We ran DFT-LDA on Ta2Mo3 (I4/mmm) (remark: doubtful: it includes the strain energy of another functional's geometry) and found that its ΔE_f is -0.2 eV/atom.
When NaTaO3 (R-3) is calculated with BLYP (remark: doubtful: it includes the strain energy of another functional's geometry), the ΔE_f is -2.8 eV/atom. In the lab, NaTaO3 (orthorhombic perovskite, Pnma) shows a formation enthalpy of -1378 kJ/mol (powder, 298 K, oxide melt solution calorimetry with thermochemical cycle).
We ran vdW-DF-cx on monoclinic Ba2Sn3O8 (C2/m) ((001) in-plane biaxial strain of +1.5%) and found that its strain energy E_s is 2.551 meV atom⁻¹ and its ⟨σ_∥⟩ (tension positive) is 1.792 GPa.
When rhombohedral ordered Mg0.5Zn0.5S0.75Te0.25 (R3m) ((0001) in-plane biaxial strain of +0.75%) is calculated with HSE06 hybrid DFT, the average volume per atom is 24 Å^3/atom.
When Ba3Mg2Cu2Bi4 (P-3m1) is calculated with r2SCAN meta-GGA (remark: without LO-TO splitting), the highest phonon wavenumber at q = 0 (without LO–TO splitting) is 239 1/cm.
When rhombohedral MgY2HfO6 (R-3) is calculated with DFT-LDA, the c13 is 44.93 GPa, the c33 is 134.9 GPa, the c44 is 50.30 GPa, the ν_VRH is 0.253, the polycrystalline longitudinal elastic wave velocity v_l is 5.799 km s⁻¹ and the transverse sound velocity v_t of the polycrystalline aggregate is 3.337 km s⁻¹.
We ran PET-OMAD-S+D3(BJ) (machine-learned potential) on triclinic ordered Zn0.5Cd0.5Se0.25S0.75 (P1) and found that its lowest q = 0 optical phonon frequency ν_opt (minus sign if imaginary) is 46.44 1/cm.
When NbAuLi (Cmme) (at 12 GPa) is calculated with r2SCAN meta-GGA, the electronic DOS in a window of about ±0.2 eV centered on the Fermi energy is 0.498 states/eV per atom.
When cubic NbTi2 (Fd-3m) is calculated with r²SCAN+rVV10, the average volume per atom is 17 Å^3/atom.
When monoclinic LaIrCo2 (C2/m) is calculated with r2SCAN meta-GGA, the lowest q = 0 optical phonon frequency ν_opt (minus sign if imaginary) is 67.76 1/cm.
When L12 VPd3 is calculated with DFT (PBEsol) (remark: without LO-TO splitting), the highest phonon wavenumber at q = 0 (without LO–TO splitting) is 222 1/cm.
We ran DFT (PBEsol) on rhombohedral Pb2Ge3 (R-3m) and found that its electronic DOS in a window of about ±0.2 eV centered on the Fermi energy is 0.302 states/eV per atom.
When ZrSi2O6 (P-31m) is calculated with rigid-ion Morse (force field), the Hill shear modulus is 145.0 GPa, the polycrystalline Young's modulus (Hill) is 371.4 GPa, the c11 is 509.8 GPa, the c12 is 198.8 GPa, the c13 is 174.8 GPa and the c33 is 439.5 GPa.
When hexagonal PtAu (P63/mmc) is calculated with DFT (PBEsol), the ΔE_f is 0.0 eV/atom.
We ran r²SCAN+SOC on tetragonal LaPdZnPb2 (I-4m2) and found that its average volume per atom is 25 Å^3/atom.
We ran DFT (PBEsol) on Sc2InN3 (Immm) and found that its compression modulus is 200 GPa.